Simulation summary

| Crystal | Symmetry | System | Functional | Result | experiment |
|---|---|---|---|---|---|
| tetragonal CSi3 | P-4m2 | +0.75% shear strain between [100] and [001] | GGA-PBEsol | theoretical bandgap 0.00 eV | - |
| face-centered cubic iridium | - | - | GGA-PBE | density of states N(E) averaged over approximately EF ± 0.2 eV 0.983 states/eV per atom; Fermi-surface average of vF 7.419 10⁵ m/s; unscreened plasma energy averaged over polarisation directions 10.37 eV; ⟨ρλ⟩ (orientational average) 3.752 10⁻¹⁶ Ω m² | Ir (Fm-3m): product of resistivity and mean free path 3.8 10⁻¹⁶ Ω m² (film, 295 K, by Fuchs' model, Fuchs-Sondheimer fit of resistivity against thickness) |
| hexagonal SrPtSb | P-6m2 | +1.5% biaxial strain in the (0001) plane, other dimensions held | GGA-PBE | lowest ω_opt(Γ) (< 0 if imaginary) 67.61 cm⁻¹ | - |
| trigonal Hf2Si3C5 | P3m1 | +2% biaxial strain in the (11-20) plane | GGA-PBEsol | volume per atom 12.8 Å³ per atom | - |
| TaNO | C2/m | -0.8% uniaxial strain along [100] | MACE-MPA-0 (machine-learned potential) | volume per atom 13.8 Å³ per atom | unstrained TaNO (C2/m): volume 13.51 Å³/atom (diffraction) |
| HfTaNbN3 | Imm2 | +3.6% uniaxial strain along [001] | PET-OMat-S (machine-learned potential) | volume per atom 11.4 Å³ per atom | - |
| orthorhombic BaGa2Al2 | Imm2 | - | GGA-PBE | theoretical bandgap 0.00 eV | - |
| tetragonal Ag2CuAl | P4/mmm | - | MACE-MPA-0 (machine-learned potential) | compression modulus 101 GPa | - |
| face-centered cubic platinum | - | -1.5% biaxial strain in the (001) plane, other dimensions held | WC | density of states N(E) averaged over approximately EF ± 0.2 eV 1.797 states/eV per atom; Fermi-surface average of vF 4.253 10⁵ m/s | - |
| orthorhombic LiCuZrS3 | Cmcm | +1.5% biaxial strain in the (001) plane | GGA-PBE | strain energy 2.518 meV/atom; mean in-plane normal stress in the tension-positive convention 1.545 GPa | - |
| trigonal Ga2Al4N3Sb3 | P3m1 | at 1 GPa | r2SCAN+rVV10 | volume per atom 17.3 Å³ per atom | - |
| monoclinic FeNiO2 | C2/m | +0.5% uniaxial strain along [010] | DFT-LDA | max. atomic spin moment ms 3.162 Bohr magnetons | - |
| orthorhombic Co2Pt3Ni3 | Pmmm | - | MACE-MPA-0 (machine-learned potential) | enthalpy of formation -0.06 eV/atom | - |
| cubic SrTiO3 | Pm-3m | +4.5% biaxial strain in the (001) plane, other dimensions held | rigid-ion Morse (force field) | strain energy 49.67 meV/atom; mean in-plane normal stress in the tension-positive convention 12.95 GPa | - |
| monoclinic GeSi2N4 | P21/m | +1% uniaxial strain along [001] | GGA-PBE | effective mass of electrons 0.42 m₀ | - |
| cubic SnSi3C4 | P-43m | +0.8% uniaxial strain along [111] | GGA-PBE | theoretical smallest direct gap 1.781 eV | - |
| tetragonal TiSi2 (titanium disilicide) | I4/mmm | - | GGA-PBEsol | enthalpy of formation -0.47 eV/atom | TiSi2 (Fddd): formation enthalpy -171 kJ/mol, or -0.591 eV/atom (solute-solvent drop calorimetry) |
| orthorhombic HfTiO4 (hafnium titanate) | Pmc21 | +1.5% biaxial strain in the (100) plane, other dimensions held | r2SCAN meta-GGA | lowest ω_opt(Γ) (< 0 if imaginary) 29.42 cm⁻¹; mean high-frequency relative permittivity 3.431; direction-averaged n(0) 1.852 | HfTiO4 (orthorhombic, Pbcn): refractive index 2.2 (film, at 550 nm, annealed, XPS Hf:Ti 0.38:0.62) |
| orthorhombic MoCoNiSi6 | Imm2 | - | r2SCAN meta-GGA | theoretical bandgap 0.00 eV | - |
| tetragonal ZrSiO4 (zirconium(IV) silicate) | P-421m | - | PBE0@PBE | theoretical bandgap 5.53 eV | ZrSiO4 (I41/amd): band gap 7.1 eV (estimate from synchrotron-excited luminescence spectra) |
| monoclinic K2Ni2Nb4O13 | C2/m | - | r2SCAN meta-GGA | total magnetic moment per atom 0.19 μB/atom | - |
| Hf2WVO8 | Cmmm | +2% biaxial strain in the (100) plane | HSE06 hybrid DFT | max. atomic spin moment ms 2.526 Bohr magnetons | - |
| hcp titanium | - | - | revPBE | DOS at the Fermi level 0.996 states/eV per atom; energy difference ΔE with respect to the P6/mmm phase 1.49 meV/atom | - |
| orthorhombic Fe2AlB2 | Cmmm | +0.5% biaxial strain in the (100) plane | GGA-PBE | volume per atom 9.2 Å³ per atom | unstrained Fe2AlB2 (Cmmm): volume 9.28 Å³/atom (diffraction) |
| orthorhombic MnFe2Pd3Ni6 | Pmm2 | +2.4% biaxial strain in the (001) plane, other dimensions held | optB88-vdW | density of states N(E) averaged over approximately EF ± 0.4 eV 0.880 states/eV per atom; spin polarization near EF -48.28 %; max. atomic spin moment ms 3.555 Bohr magnetons | - |
| cubic Ga3AlN4 | P-43m | -1% uniaxial strain along [111] | GFN1-xTB (tight binding) | strain energy 0.669 meV/atom; axial stress under uniaxial loading (tensile positive) -1.686 GPa | - |
| orthorhombic WVO4 | Cmmm | spins ferromagnetic | HSE06 hybrid DFT | max. atomic spin moment ms 1.531 Bohr magnetons | - |
| In2SeS | P-6m2 | - | PET-MAD-S 1.6+D3(BJ) (machine-learned potential) | elastic constant C44 10.26 GPa | - |
| trigonal Al3B5N8 | P3m1 | at 3 GPa | r2SCAN+D3(BJ) | volume per atom 9.5 Å³ per atom | - |
| trigonal PbSi5C4Ge2 | P3m1 | - | GFN1-xTB (tight binding) | volume per atom 16.3 Å³ per atom | - |
| wurtzite CdSe | P63mc | +0.8% biaxial strain in the (0001) plane | HSE06@PBE | theoretical smallest direct gap 1.441 eV | unstrained CdSe (P63mc): band gap 1.8 eV (295 K) |
| Ga3PSb2 | I-4m2 | on the lattice of Ga3AsSb2 | HSE06 hybrid DFT | theoretical smallest direct gap 0.660 eV | - |